Within r2SCAN, Se substituting for P in Ba4P2S (I41/amd) (1 in 8) is found to have an energy of substitution of -1.4 eV.

Neutral Nᵢ in rhombohedral CrTi₂NbN₄ (No. 160) (32-atom cell) was studied in r2SCAN (remark: doubtful), where its net magnetic moment of the simulation cell (spin only) equals 9.715 μB.

The (112̄0) surface of rhombohedral KAsF₆ (potassium hexafluoroarsenate) (No. 166) (3.7 Å film) was studied in r2SCAN, where its ionization energy equals 9.9 eV.

Within r2SCAN+rVV10, Sc_Ta in γ-Ba₄Ta₂O₉ (No. 176) (1 in 4) is found to have an energy of substitution of 4.9 eV.

Within r2SCAN+rVV10, tetragonal MnFe₄Pt₂Ni₃ (No. 99) is found to have a density of electronic states g(E) within roughly 0.4 eV on either side of the Fermi level of 0.665 states/eV per atom, a spin polarization ratio near the Fermi energy of -57.57 % and a highest spin moment of any atom of 3.711 μB.

A neutral S vacancy (site 1 of 4) in WMo2SnS8 (P-6m2) (48-atom cell) was studied in r2SCAN+D3(BJ), where its mean radial shift ⟨Δr⟩ of the defect's first neighbours (negative if inward) equals -0.033 Å and its largest displacement magnitude among host-lattice atoms equals 0.037 Å.

TiNbMo6 (Amm2) was studied in OFR2, where its density of electronic states g(E) within roughly 0.4 eV on either side of the Fermi level equals 0.649 states/eV per atom.

rhombohedral TaS₂H (No. 160) was studied in HSE06+D3, where its unit cell dimension a equals 3.306 Å, its lattice constant c equals 19.17 Å, its density ρ equals 6.757 g/cm³, its average distance from each atom to its closest neighbor equals 2.205 Å and its avg. interlayer spacing equals 6.391 Å.

Measurements on undoped Bi2MoO6 (orthorhombic Aurivillius (gamma), Pca21) find a band gap of 2.48 eV (powder, UV-vis diffuse reflectance). Nb_Mo in tetragonal Bi₂MoO₆ (No. 136) (1 in 4) was studied in HSE06, where its calculated largest eigenvalue gap in the neighborhood of the Fermi level equals 1.427 eV and its calculated highest occupied to lowest unoccupied eigenvalue gap equals 0.000 eV.

A slab model of the (110) surface of LiNi₂Si (about 10 Å thick, with Cd for the outermost Li) was studied in HSE06, where its work function Φ equals 4.3 eV.

Ta_Nb (site 2 of 6) in trigonal Nb₆WCN₆ (No. 156) (16.7% Ta) was studied in r2SCAN, where its unit cell dimension a equals 2.945 Å, its lattice constant c equals 20.13 Å, its mean dopant-site bond length (CN = 6) equals 2.223 Å and its per-atom volume change ΔV/V0 equals -0.103 %.

Within HISS, the tetragonal Fe₄Pd₄Ni (001) surface (No. 139) (5.4 Å film) (remark: doubtful: the run may have ended in a false, metastable or unconverged electronic or spin state) is found to have a work function Φ of 4.1 eV.